[PET-MAD-S 1.6+D3(BJ) (machine-learned potential)] trigonal Te in P3121, -0.75% biaxial strain in the (11-20) plane: average volume per atom = 34.6 Å3/atom; vs experiment: unstrained Te (P3121): volume = 33.99 Å³/atom (diffraction)
[rev-vdW-DF2] RbZn₄As₃ in No. 123, +1.6% axial strain in the [110] direction: average volume per atom = 23.0 Å3/atom; vs experiment: unstrained RbZn4As3 (P4/mmm): volume = 22.52 Å³/atom (200 K, diffraction)